DFT results

When Y9Al3SO2 (space group P-3m1) (+1.5% uniaxial strain along [0001], other dimensions held) is calculated with PET-OMat-S (machine-learned potential), the strain energy E_s is 1.852 meV atom⁻¹ and the tension-positive uniaxial stress is 1.695 GPa.

We ran LDA on NaCdF3 (space group R3c) (+2% uniaxial strain along [11-20], other dimensions held) and found that its theoretical minimum direct band gap is 3.135 eV.

We ran PBEsol on Co2Cu2Pd (space group C2/m) and found that its electronic DOS in a window of about ±0.2 eV centered on the Fermi energy is 0.797 states/eV per atom, its near-E_F spin polarization is -61.46 % and its maximum atom-resolved spin moment is 1.638 μ_B.

We ran PET-MAD-S 1.6 (machine-learned potential) on P2Zn3 (space group R-3c) and found that its V/N is 17.3 Å^3/atom. When P2Zn3 (P42/nmc) is measured, the volume is 18.59 Å³/atom (diffraction).

We ran r²SCAN on GaHfSb2Zr5 (space group Amm2) (-3% biaxial strain parallel to (001)) and found that its V/N is 21.1 Å^3/atom.

When CuInIrTi (space group F-43m) is calculated with r²SCAN, the elastic stiffness c44 is 69.61 GPa and the VRH Poisson's ratio is 0.404.

We ran PBEsol on Cr4Mo3 (space group C2/m) (+1.5% biaxial strain parallel to (001)) and found that its reflectance R at λ = 589 nm is 63.07 %, its index of refraction at 589 nm is 3.715, its extinction coefficient at 589 nm is 4.244, its index of refraction at 193 nm is 0.812 and its extinction coefficient at 193 nm is 2.627.

When NpSi3 (space group P4/mmm) (+2.4% biaxial strain parallel to (001)) is calculated with PBEsol+SOC, the total magnetic moment per atom is 0.00 μB/atom.

When AgGe2P3 (space group Cc) is calculated with PBEsol, the theoretical electronic band gap is 0.00 eV.

We ran HSE06 on Li2Se2Sr (space group C2/c) and found that its theoretical minimum direct band gap is 3.665 eV and its hole effective mass (harmonic mean over directions) is 0.561 mₑ.

We ran rVV10 on C6H15N3O7 (space group P21) and found that its V/N is 8.5 Å^3/atom. When it is measured, the volume is 8.83 Å³/atom (293 K, diffraction).

When Fe7Ni2Pd2Re3 (space group P4mm) is calculated with HSE06, the total magnetic moment per atom is 1.64 μB/atom.

When Ga4Se3S (space group P63mc) (+1.2% uniaxial strain along [1-100]) is calculated with rev-vdW-DF2, the conduction-band effective mass is 0.12 mₑ.

When CoNi5Pt6 (space group Cmmm) is calculated with PET-OMat-S (machine-learned potential), the bulk elastic modulus is 206 GPa.

We ran r2SCAN+rVV10 on Al3CoIrNiZr3 (space group P-62c) and found that its electronic DOS in a window of about ±0.4 eV centered on the Fermi energy is 0.495 states/eV per atom.

When Hf4S10Zr (space group C2/m) is calculated with evGW0@r2SCAN, the theoretical minimum direct band gap is 2.067 eV.

We ran r²SCAN on Cs4SSeTe4Tl4 (space group P-1) (-0.75% biaxial strain parallel to (001)) and found that its strain energy E_s is 0.363 meV atom⁻¹ and its avg. in-plane stress (+ = tension) is -0.163 GPa.

We ran r²SCAN on Co7Fe2Pt3 (space group C2/m) and found that its ΔE_f is -0.16 eV/atom.

When O3SiSr (space group Pm-3m) (-1% biaxial strain parallel to (001)) is calculated with LDA, the V/N is 9.5 Å^3/atom. Experimentally, unstrained O3SiSr (C2/c) has a volume of 14.87 Å³/atom (293 K, diffraction).

When Pd6SbTe2 (space group I4mm) (at p = 2.5 GPa) is calculated with r2SCAN-L, the theoretical electronic band gap is 0.00 eV.

We ran mBEEF on CuGaNiPt (space group P4/nmm) and found that its electronic DOS in a window of about ±0.2 eV centered on the Fermi energy is 0.397 states/eV per atom.

When BGa2N3 (space group Imm2) is calculated with r²SCAN, the minimum optical phonon frequency ω_min at the Γ point (imaginary modes negative) is 191.4 cm⁻¹.

When Cu2CdSiSe2Te2 (space group Fmm2) (-2.25% biaxial strain in the (100) plane) is calculated with PBEsol, the V/N is 24.0 Å^3/atom.

When rocksalt AsIn (space group Fm-3m) (at p = 1 GPa) is calculated with HSE06, the electronic DOS in a window of about ±0.2 eV centered on the Fermi energy is 0.453 states/eV per atom and the average Fermi velocity is 9.706 10⁵ m/s.

We ran PBEsol on Al7Ti2 (space group Fmmm) and found that its V/N is 15.8 Å^3/atom.

We ran AM05 on Nb2RuIrO8 (space group Imm2) (remark: doubtful: it includes the strain energy of another functional's geometry) and found that its ΔE_f is -1.78 eV/atom.

When Cd4MgSTe4 (space group R3m) is calculated with HISS, the theoretical minimum direct band gap is 1.594 eV and the hole effective mass (harmonic mean over directions) is 0.327 mₑ.

When Bi2Se3 (space group P-421c) is calculated with r²SCAN, the ρ_calc is 6.448 g/cc, the mean distance to the closest neighbouring atom is 2.768 Å, the a-axis lattice constant is 9.683 Å, the c-axis length is 7.195 Å and the mean distance between the Se site and its first-shell neighbors is 2.857 Å. Experiment gives Bi2Se3 (R-3m) a density of 7.51 g/cm³ (298 K).

When La3AuN3 (space group P4/mmm) (+0.75% uniaxial strain along [100]) is calculated with PBEsol, the electronic DOS in a window of about ±0.2 eV centered on the Fermi energy is 0.265 states/eV per atom, the strain energy E_s is 0.481 meV atom⁻¹ and the tension-positive uniaxial stress is 1.159 GPa.

We ran PET-OMAD-S (machine-learned potential) on BrN3Pb (space group P21/m) and found that its minimum optical phonon frequency ω_min at the Γ point (imaginary modes negative) is 21.93 cm⁻¹.

When Ge2Te3 (space group P-31m) (+1% axial strain in the [0001] direction) is calculated with HSE06, the theoretical electronic band gap is 0.00 eV.

When AsCrOSi (space group Pmmn) (spiral order, spins rotating in 90° steps) is calculated with PBEsol, the total magnetic moment per atom is 0.00 μB/atom.